Computed values

| crystal | space group | system | measured | functional | remark | result |
|---|---|---|---|---|---|---|
| NiCoIrTa | I-4m2, No. 119 | - | - | r²SCAN | without LO-TO splitting | top zone-centre optical mode 203 cm⁻¹ |
| CdMgSeS | Pmm2, No. 25 | -1.5% biaxial strain in the (001) plane | - | HSE06 | without LO-TO splitting | top zone-centre optical mode 279 cm⁻¹ |
| ordered PdIn₀.₅Ga₀.₅ | Fm-3m, No. 225 | - | - | GGA-PBEsol | - | B0 143 GPa |
| AlPt₂TiCa | I-4m2, No. 119 | - | - | r²SCAN-L | - | cell volume per atom 19.4 Å³ per atom |
| Sr2Fe2OS2Cl2 | I4/mmm | -2% uniaxial strain along [001] | - | r²SCAN | - | cell volume per atom 19.1 Å³ per atom |
| BeCdGe2P4 | I-4 | - | - | PET-OMAD-S (machine-learned potential) | - | cell volume per atom 19.6 Å³ per atom |
| Zn₃MgS₂Se₂ | Pm, No. 6 | - | - | HSE06 | - | theoretical smallest valence-to-conduction band gap at the same k-point 2.878 eV |
| In₅N₃P₂ | R-3m, No. 166 | - | - | PET-OMat-S (machine-learned potential) | - | softest optical mode frequency at q = 0 (negative if unstable) 55.06 cm⁻¹ |
| InCu₂Mg₃ | P4/mmm, No. 123 | +1.5% biaxial strain in the (001) plane | - | GGA-PBEsol | - | cell volume per atom 17.5 Å³ per atom |
| ordered Sn₀.₅Ge₀.₅O | P4/nmm, No. 129 | - | - | rVV10 | - | theoretical VBM–CBM gap 1.06 eV |
| Sr2AlVO6 | Fm-3m | - | - | GGA-PBEsol | - | softest optical mode frequency at q = 0 (negative if unstable) 106.5 cm⁻¹; relative permittivity εr (electronic contribution, averaged over directions) 6.244; zero-frequency electronic refractive index (directional average) 2.499; ne − no 0.000 |
| Ti2CoIr3 | R-3m | - | - | PBEsol+DMFT | - | theoretical VBM–CBM gap 0.00 eV |
| W₄ZrSc | F-43m, No. 216 | -0.75% biaxial strain in the (111) plane | - | r²SCAN | - | softest optical mode frequency at q = 0 (negative if unstable) 135.2 cm⁻¹ |
| LaAgOSe | P4/nmm | - | - | r²SCAN | - | direction-averaged hole mass mh (harmonic mean) 0.537 m_e |
| Al₂CS | P-4m2, No. 115 | at 4.5 GPa | - | GGA-PBEsol | - | cell volume per atom 14.6 Å³ per atom |
| LaNiB2 | Amm2 | - | - | HSE06 | - | transverse sound velocity vt of the polycrystalline aggregate 2.980 km/s; θD^el 399.3 K |
| GaRhCuTi | F-43m, No. 216 | - | - | PET-OMAD-S (machine-learned potential) | - | cell volume per atom 13.6 Å³ per atom |
| Zn₂CdRbCsO₄ | Cm, No. 8 | - | - | r²SCAN | - | theoretical smallest valence-to-conduction band gap at the same k-point 1.829 eV |
| MnTe (manganese(II) telluride) | Cmc2₁, No. 36 | +2.4% uniaxial strain along [100], other dimensions held | unstrained MnTe (NiAs type, P63/mmc): band gap = 1.3 eV (bulk crystal) | GGA-PBEsol | - | theoretical VBM–CBM gap 1.16 eV |
| ordered Mg₀.₂₅Zn₀.₇₅Te | P-43m, No. 215 | +3% biaxial strain in the (110) plane | unstrained Mg0.25Zn0.75Te (alloy, F-43m): band gap = 2.4 eV (UV-vis-NIR transmittance) | HSE06 | - | theoretical smallest valence-to-conduction band gap at the same k-point 1.926 eV |
| Al₃In₂CuY₃ | P-62m, No. 189 | - | - | r²SCAN | - | formation energy -0.55 eV atom⁻¹ |
| Sn₂MgBeP₄ | I-42m, No. 121 | - | - | rVV10 | - | theoretical VBM–CBM gap 0.62 eV |
| Ni₄PtMn | Cmmm, No. 65 | +1.5% uniaxial strain along [100], other dimensions held | - | HSE12s | - | theoretical VBM–CBM gap 0.00 eV |
| AlB4N5 | I-4m2 | +2% uniaxial strain along [110] | - | GGA-PBEsol | - | cell volume per atom 6.8 Å³ per atom |
| Pd₇Ni₂ | Fmmm, No. 69 | - | - | EAM (force field) | - | cell volume per atom 14.1 Å³ per atom |
| ZnAg₂Au | P4/mmm, No. 123 | - | - | r²SCAN | without LO-TO splitting | top zone-centre optical mode 172 cm⁻¹ |
| VRu2Zn | P4/mmm | - | - | HSE06 | without LO-TO splitting | top zone-centre optical mode 299 cm⁻¹ |
| NaCl-type silver(I) chloride | - | - | volume = 21.33 Å³/atom (diffraction) | r²SCAN | - | cell volume per atom 21.3 Å³ per atom |
| SnPt₆Mg | P4/mmm, No. 123 | - | - | r²SCAN | - | ρ 17.35 g/cm³; average nearest-neighbor distance 2.785 Å; cell parameter a 3.973 Å; unit cell dimension c 7.963 Å; average Sn-site bond length (12 nearest neighbors) 2.836 Å |
| AlZnAuSc | F-43m, No. 216 | - | - | rSCAN | - | formation energy -0.57 eV atom⁻¹ |
| SnTlMn | I4mm, No. 107 | - | - | MACE-MPA-0 (machine-learned potential) | - | elastic stiffness c11 56.16 GPa; elastic stiffness c12 26.18 GPa; elastic stiffness c13 23.64 GPa; elastic stiffness c33 33.31 GPa; elastic stiffness c44 -14.69 GPa |
| open-framework elemental silicon (Si24) | Cmcm, No. 63 | -0.5% biaxial strain in the (010) plane | - | EDIP (force field) | - | E(ε) − E(0) 0.393 meV atom⁻¹; average in-plane stress (tensile positive) -0.574 GPa |